Simulation summary

When In$_3$GaS$_4$ [R3m, #160] (bands: hse06, direction: fastest, kelvin: 300, field: 100, length: 50) is calculated with ensemble Monte Carlo (on r²SCAN's valleys corrected by HSE06), the peak drift velocity v$_p$ of electrons is 1.03 10⁷ cm/s, the applied field needed to bring electrons to 90% of their highest drift velocity is 32 kV/cm, the electron drift velocity reduction from E$_{peak}$ to 2E_peak is 8 %, the drift velocity of electrons in an electric field of 100 kV/cm is 0.96 10⁷ cm/s, the electron ⟨E⟩ at 100 kV/cm is 0.254 eV and the average electron velocity over the first 50 nm at 100 kV/cm is 1.38 10⁷ cm/s.
When ScSI [Pmmn, #59] is calculated with r²SCAN+rVV10, the modulus of rigidity (G) is 19 GPa and the E-modulus is 46 GPa.
When NiCu$_2$Zn [I4/mmm, #139] is calculated with r2SCAN, the D$_{calc}$ is 9.03 g/cm^3, the energy above the convex hull of competing phases is 49 meV per atom, the atomization energy per atom is 3.56 eV per atom and the DOS at E$_F$ is 0.39 per eV per atom.
When CdI2-type SiS2 [P-3m1] is calculated with r²SCAN+D4, the atomic volume is 18.3 Å3/atom. As measured, SiS2 (I-42d) has a volume of 21.34 Å³/atom (diffraction).
We ran r2SCAN on the (110) surface of BeWO(PO4)2 [P2/c] and found that its γ$_{surf}$ is 0.50 J m-2.
We ran r2SCAN on Ti$_6$Si$_2$C [P$\bar{6}$2m, #189] and found that its electrical resistivity of a square nanowire 8 nm wide at room temperature (r2SCAN) is 13.1 micro-ohm cm.
When Zn$_8$TeSe$_7$ [F$\bar{4}$3m, #216] is calculated with HSE06, the D$_{calc}$ is 5.23 g/cm^3 and the energy above the convex hull of competing phases is 13 meV per atom.
We ran HSE06 on Rb$_2$SiO$_3$ [P6$_3$/m, #176] and found that its theoretical band gap is 3.60 eV.
We ran HSE06 on Ge$_{13}$Se$_3$ [Cmcm, #63] and found that its net magnetization is 0.00 μ_B/atom.
When MoTe2 [R-3m] (temperature: 600, bands: hse06, carriers: holes, doping: 19) is calculated with AMSET without the carriers' screening of phonons (r²SCAN's bands fitted to HSE06's, with spin-orbit coupling), the AMSET hole drift mobility at T = 600 K is 91 cm²/(V s), the AMSET-calculated p-type mobility at 600 K along the axis with the second-highest mobility is 135 cm²/(V s), the polar optical phonon (POP) fraction of intrinsic hole scattering at 600 K is 88 %, the Fröhlich scattering rate for holes in the pristine material at 600 K is 15.3 per ps, the hole mobility at p = 10¹⁹ cm⁻³ and 600 K (AMSET) is 51 cm²/(V s) and the AMSET electrical conductivity at 600 K for a hole concentration of 10¹⁹ cm⁻³ is 82 S/cm.
When Be$_4$B$_6$O$_{12}$S [R3c, #161] is calculated with r2SCAN, the BTE-calculated LTC along the a axis at room temperature using r2SCAN is 4.59 W/mK, the lattice contribution to the thermal conductivity along b at room temperature (Boltzmann transport, r2SCAN meta-GGA) is 4.59 W/mK, the lattice thermal conductivity along the c axis at room temperature (BTE, r2SCAN) is 5.22 W/mK, the Λ$_{50}$ at room temperature (phonon BTE, r2SCAN) is 15.8 nm, the isotope-pure κ$_{ph}$ at room temperature, averaged over directions (BTE, r2SCAN) is 4.83 W/mK and the four-phonon contribution to the total scattering rate of heat-carrying phonons at room temperature (BTE, r2SCAN) is 14.2 %.
We ran r2SCAN on Ba$_2$BiCdO$_6$ [Fm$\bar{3}$m, #225] and found that its modulus of rigidity (G) is 57 GPa and its E-modulus is 146 GPa.
We ran HSE06 on GdBiFe$_2$O$_6$ [Pmn2$_1$, #31] and found that its atomic volume is 11.7 Å3/atom.
We ran PBEsol on Nb$_5$NiAl$_2$ [I4/mcm, #140] and found that its modulus of rigidity (G) is 70 GPa and its E-modulus is 185 GPa.
We ran r2SCAN on SrCa$_3$Si$_4$ [Pmm2, #25] and found that its D$_{calc}$ is 2.69 g/cm^3, its energy above the convex hull of competing phases is 10 meV per atom, its atomization energy per atom is 3.93 eV per atom and its DOS at E$_F$ is 0.35 per eV per atom.
When the (11-2) surface of Cs3GaS3 [C2/m] is calculated with r2SCAN, the γ$_{surf}$ is 0.22 J m-2.
When NaPt$_2$S$_3$ [P$\bar{3}$m1, #164] is calculated with r²SCAN with the gap of HSE06, with independent particles, the film extinction coefficient at 193 nm is 1.15 and the film RI at 193 nm is 2.28.
When BaB4O7 [P21212] is calculated with HSE06, the theoretical smallest direct gap is 9.13 eV.
We ran r²SCAN+U on Hg$_3$WO$_4$ [C2/c, #15] and found that its D$_{calc}$ is 9.82 g/cm^3 and its energy above the convex hull of competing phases is 13 meV per atom.
We ran r2SCAN on the (101) surface of Zr5Si4 [P41212] and found that its γ$_{surf}$ is 1.89 J m-2.
We ran PBEsol on Ag2CdSiTe4 [I-42m] (temperature: 300) and found that its c-axis lattice thermal conductivity at room temperature (BTE, PBEsol) is 1.10 W/mK.
When MoBO3 [P6322] is calculated with Boltzmann equation in r²SCAN+U (remark: without scattering by spins), the κ$_L$,max/κ$_L$,min at room temperature from the r²SCAN+U phonon BTE is 1.11, the r2SCAN+U phonon thermal conductivity at room temperature in the direction of poorest heat conduction is 26.9 W/mK and the κ$_l$,avg (300 K, phonon BTE, r2SCAN+U) is 27.89 W/mK.
When SnGe$_2$Si [I$\bar{4}$2d, #122] is calculated with DD-r²SCANH with spin-orbit coupling, the theoretical band gap is 0.82 eV.
We ran PBEsol on Os$_4$GeSi$_3$ [P4/mmm, #123] and found that its atomic volume is 12.9 Å3/atom.